Q: What does DFT-PBEsol give for the (010) surface of CsVO3 (Pbcm) (12.1 Å film)?
A: The specific surface energy is 0.16 J m-2.

Q: What does DFT-HSE06 give for CaZnW2O8 (I-4)?
A: The crystallographic density Dx is 6.873 g cm⁻³, the average nearest-neighbour interatomic distance is 1.885 Å, the a is 5.146 Å, the lattice parameter c is 10.97 Å, the average distance d_avg from Ca to the 8 nearest atoms is 2.409 Å and the average distance d_avg from Zn to the 8 nearest atoms is 2.337 Å.

Q: What does DFT-HSE06 give for the monoclinic ordered In0.6Al0.4P (010) surface (Cm, no. 8) (8.1 Å film)?
A: The computed minimum direct energy gap is 2.348 eV.
When In0.6Al0.4P (alloy, P63mc) is measured, the band gap is 2.23 eV (nanostructure, 300 K, photoluminescence).

Q: What does MGGAC give for a neutral vacancy on the silver sublattice in tetragonal BaMgAg (I4/mmm, no. 139) (30-atom cell)?
A: The near-Fermi-level density of states (DOS, window half-width ≈ 0.4 eV) is 0.793 states/eV per atom.

Task: estimate the r2SCAN+rVV10 result for neutral bromine on the tin site in rhombohedral Na2MnSnBr6 (R3, no. 146) (40-atom cell, from the pure elements) (remark: doubtful).
Answer: formation energy E_f 3.07 eV

Task: estimate the DFT-HSE06 result for S substituting for N (next to 2 Al, 3 In and 1 Sc) in ScIn2AlN4 (P2/m) (1 in 16) (remark: doubtful: it includes the strain energy of another functional's geometry).
Answer: ΔE_sub 1.71 eV

Task: estimate the DFT-r2SCAN result for the orthorhombic ZrNiSi (100) surface (Imm2, no. 44) (5.9 Å film).
Answer: near-Fermi-level density of states (DOS, window half-width ≈ 0.2 eV) 0.735 states/eV per atom

Task: estimate the DFT-HSE06 result for SrSi6 (Cmcm).
Answer: near-Fermi-level density of states (DOS, window half-width ≈ 0.4 eV) 0.234 states/eV per atom

Task: estimate the DFT-HSE06 result for the (110) surface of BaSnNb2O8 (C2/m) (10.0 Å film).
Answer: computed minimum direct energy gap 5.426 eV

Task: estimate the HISS result for a 2D sheet of MnPt3O8.
Answer: ionisation energy 9.08 eV

Q: What does vdW-DF3-opt2 give for niobium at the copper position in orthorhombic Ba2CuO3 (Immm, no. 71) (1 in 5)?
A: The near-Fermi-level density of states (DOS, window half-width ≈ 0.4 eV) is 0.177 states/eV per atom.

Task: estimate the DFT-PBEsol result for arsenic at the tin position in tetragonal Ni2AuSn (I4/mmm, no. 139) (1 in 8).
Answer: a 5.839 Å, lattice parameter c 6.647 Å, avg. dopant–NN distance (12 neighbors) 2.643 Å and atomic volume change ΔΩ/Ω0 -0.596 %

Q: What does DFT-PBEsol give for monoclinic Zr4Ta2Si5 (C2/m, no. 12)?
A: The near-Fermi-level density of states (DOS, window half-width ≈ 0.4 eV) is 0.453 states/eV per atom, the isotropic shear modulus μ (Hill approximation) is 45.03 GPa, the isotropic Young's modulus in the Voigt–Reuss–Hill (VRH) scheme is 118.4 GPa, the highest phonon frequency at q = 0 for the cell used in the calculation is 427.4 cm-1, the Voigt-Reuss-Hill Poisson ratio ν_VRH is 0.315 and the speed of sound (longitudinal, polycrystalline) is 4.938 km/s.

Task: estimate the DFT-r2SCAN result for the tetragonal Y3PdCu2 (110) surface (P4/mmm, no. 123) (7.3 Å film).
Answer: specific surface energy 1.17 J m-2

Task: estimate the rev-vdW-DF2 result for MgRh2Si (Cmcm).
Answer: near-Fermi-level density of states (DOS, window half-width ≈ 0.4 eV) 0.522 states/eV per atom

Q: What does DFT-PBEsol give for the tetragonal ordered Rb0.8K0.2F (100) surface (I4/m, no. 87) (8.8 Å film)?
A: The EA is 0.78 eV.